DFT results

Task: estimate the HSE06 result for LaScNb2O8 (No. 82).
Answer: calculated direct gap E_g,dir 5.237 eV

Experimentally, unstrained TiAu (Pm-3m) has a volume of 17.23 Å³/atom (diffraction).
Task: estimate the rev-vdW-DF2 result for B11 TiAu (+0.8% uniaxial strain parallel to [001]).
Answer: cell volume per atom 16.8 Å3/atom

Task: estimate the PBEsol result for PbMgBiH (No. 129).
Answer: near-Fermi-level density of states (DOS, window half-width ≈ 0.2 eV) 0.139 states/eV per atom

Q: What does r²SCAN+SOC give for V3GaC2 (No. 194)?
A: The cell volume per atom is 10.8 Å3/atom.

Task: estimate the LDA result for Ti2CO (No. 164).
Answer: near-Fermi-level density of states (DOS, window half-width ≈ 0.4 eV) 0.469 states/eV per atom

Q: What does PBEsol+DMFT give for PtPdSe4 (No. 12)?
A: The largest screened d-shell local moment in the paramagnetic phase is 0.049 μB, the highest instantaneous on-site magnetic moment of the d electrons is 0.953 μB and the quasiparticle mass renormalization is 1.027.

Task: estimate the r2SCAN result for AlHf4N4 (No. 87) (under 8 GPa pressure).
Answer: cell volume per atom 11.8 Å3/atom

Q: What does PET-OMAD-S (machine-learned potential) give for La3SnP4 (No. 221)?
A: The elastic Debye temperature θ_D is 214.5 K.

Task: estimate the MACE-MPA-0 (machine-learned potential) result for CaLaSi2 (Pmc21).
Answer: lowest zone-center optical phonon frequency (negative if imaginary) 84.38 cm⁻¹

Q: What does r2SCAN give for Cs3InP2 (No. 72) (remark: doubtful)?
A: The static ε_r is 12.4.

Q: What does MACE-MPA-0 (machine-learned potential) give for MgCdZn3S5 (No. 160)?
A: The lowest zone-center optical phonon frequency (negative if imaginary) is 36.70 cm⁻¹.

When unstrained ZrN (Fm-3m) is measured, the volume is 11.99 Å³/atom (diffraction).
Task: estimate the r2SCAN result for zirconium(III) nitride (No. 189) ((0001)-plane biaxial strain: -1.2%).
Answer: cell volume per atom 13.0 Å3/atom

Q: What does CHGNet 0.3.0 (machine-learned potential) give for HfScCo (No. 46)?
A: The cell volume per atom is 18.2 Å3/atom.

Measurements on unstrained InAs (F-43m) find a volume of 27.79 Å³/atom (diffraction).
Q: What does PET-OMAD-S (machine-learned potential) give for WZ indium monoarsenide ((0001)-plane biaxial strain: -3%)?
A: The cell volume per atom is 27.1 Å3/atom.

Task: estimate the r2SCAN result for TaRhCo (No. 194) ((0001)-plane biaxial strain: +3%).
Answer: cell volume per atom 14.2 Å3/atom

Task: estimate the PET-MAD-S 1.6 (machine-learned potential) result for In5PAs4 (Imm2).
Answer: shear modulus (VRH average) 24.92 GPa, Hill Young's modulus E_H 65.27 GPa, VRH Poisson's ratio 0.309, H_V (empirical estimate) 3.764 GPa, longitudinal sound velocity v_l (polycrystalline) 4.092 km s⁻¹ and shear sound speed (polycrystalline) 2.150 km s⁻¹